Computed values

InGaN2 (P3m1) was studied in GGA-PBEsol, where its theoretical direct band gap equals 0.214 eV. Experimentally, In0.5Ga0.5N (alloy, wurtzite, P63mc) has a band gap of 1.75 eV (film, 295 K, optical absorption).
Mg2CaSb2 (P-3m1) was studied in r²SCAN, where its mean atomic volume equals 28.5 Å³/atom. As measured, it has a volume of 28.51 Å³/atom (diffraction).
anatase-type SnO2 (I4_1/amd) was studied in GGA-PBE (remark: without LO-TO splitting), where its highest Γ-point phonon frequency equals 699 cm⁻¹. In experiments on SnO2 (rutile, P42/mnm), the highest zone-centre phonon is 779.5 cm⁻¹ (powder, 80 K, Raman spectroscopy).
Within GGA-PBE, NiPt7Ge3Si5 (Pm) (+2.4% biaxial strain in the (001) plane) is found to have a density of electronic states g(E) within roughly 0.4 eV on either side of the Fermi level of 0.270 states/eV per atom.
Within GGA-PBE, NiPdCo6 (Pm) (-4.5% biaxial strain in the (001) plane) is found to have a net magnetization of 1.32 μ_B/atom.
Within GGA-PBEsol, SiO2 (C2/c) is found to have an electron effective mass m* of 0.55 m_0. When SiO2 (amorphous) is measured, the electron mass is 0.5 m_e (film, tunnelling effective mass, thermally grown thin oxide, Fowler-Nordheim tunnelling).
AlCuCoW (Pmm2) was studied in optB86b-vdW, where its formation energy from the elements equals 0.03 eV per atom.
Within GGA-PBEsol, cubic CdSe (F-43m) (+2% biaxial strain in the (001) plane) is found to have an electron effective mass m* of 0.04 m_0. As measured, CdSe (F-43m) has an electron mass of 0.119 m_e (film, doped, 10.5 nm, 4.2 K, cyclotron resonance).
Within PET-OMAD-S (machine-learned potential), PbSnGe2 (P-4m2) (-1% uniaxial strain along [001]) is found to have a mean atomic volume of 30.0 Å³/atom.
Within SevenNet-l3i5 (machine-learned potential), AlGaIn2O6 (R3) is found to have a B0 of 182 GPa.
Within PET-OMat-S (machine-learned potential), Ga6N3P2As (P3m1) (+2.4% biaxial strain in the (0001) plane) is found to have an E_strain of 10.40 meV/atom and an average in-plane normal stress (+ tensile, − compressive) of 4.057 GPa.
Within WC, diamond-cubic Ge (Fd-3m) is found to have a mean atomic volume of 23.0 Å³/atom. When it is measured, the volume is 22.64 Å³/atom (298 K, diffraction).
Within GGA-PBEsol, ZnCuO2 (P4/mmm) (remark: doubtful) is found to have a volumetric mass density of 7.098 g/cm3.
Within HSE, Al4PAs3 (Amm2) (+0.75% biaxial strain in the (001) plane) is found to have a theoretical direct band gap of 2.068 eV.
CdMgS2 (R-3m) (-0.75% biaxial strain in the (0001) plane) was studied in GGA-PBE, where its mean atomic volume equals 19.2 Å³/atom.
Ge7Sn (P3m1) was studied in GFN1-xTB (tight binding) (remark: without LO-TO splitting), where its highest Γ-point phonon frequency equals 242 cm⁻¹. When Ge0.875Sn0.125 (alloy, diamond cubic, biaxially strained, Fd-3m) is measured, the highest zone-centre phonon is 295 cm⁻¹ (film, 125 K, Raman spectroscopy).
Within DFT-LDA, SiSn (Pmma) (remark: doubtful) is found to have a Debye temperature from elastic wave velocities of 302.6 K.
Within DFT-LDA, GeC7 (P-43m) is found to have a hole effective mass mh* harmonically averaged over directions of 0.356 m_0.
Within DFT-LDA, Cd3HgZnSe5 (Cc) (remark: doubtful: it includes the strain energy of another functional's geometry) is found to have an energy difference ΔE with respect to the Cm arrangement having 33% dissimilar-atom pairs of -3.102 meV/atom.
NiZnO2 (P1) was studied in rigid-ion Morse (force field) (remark: doubtful: it relaxed to a cell whose proportions differ from the given one's by over 8%), where its B0 equals 159 GPa.
A two-dimensional crystal of MoTe4Br was studied in GGA-PBEsol, where its electron affinity (EA) equals 4.11 eV.
LaRu4P12 (Im-3) was studied in rSCAN (remark: doubtful), where its density of electronic states g(E) within roughly 0.4 eV on either side of the Fermi level equals 0.170 states/eV per atom.
Sn2HfBa3O9 (P4/mmm) (-1% biaxial strain in the (001) plane) was studied in mBJ, where its theoretical bandgap energy equals 3.16 eV.
Within HSEsol, lonsdaleite (C) (P6_3/mmc) (-4.5% biaxial strain in the (10-10) plane) is found to have a theoretical direct band gap of 5.189 eV. In experiments on unstrained C (diamond, Fd-3m), the smallest direct gap is 7.3 eV.